Simulation summary

According to PBEsol+D3(BJ), GaAlTe3 (No. 12) (remark: doubtful: it includes the strain energy of another functional's geometry) has an E_form of -0.20 eV atom⁻¹.
At the LDA level, AsSbSeTe2 (R3m) shows an E_form of -0.12 eV atom⁻¹.
According to PBEsol, TaNbC2 (No. 156) has an E_form of -0.66 eV atom⁻¹.
At the GW (G₀W₀@LDA) level, aluminum nitride (AlN) (No. 216) shows a computed minimum direct band gap of 5.795 eV. As measured, AlN (F-43m) has a smallest direct gap of 5.93 eV (film, spectroscopic ellipsometry).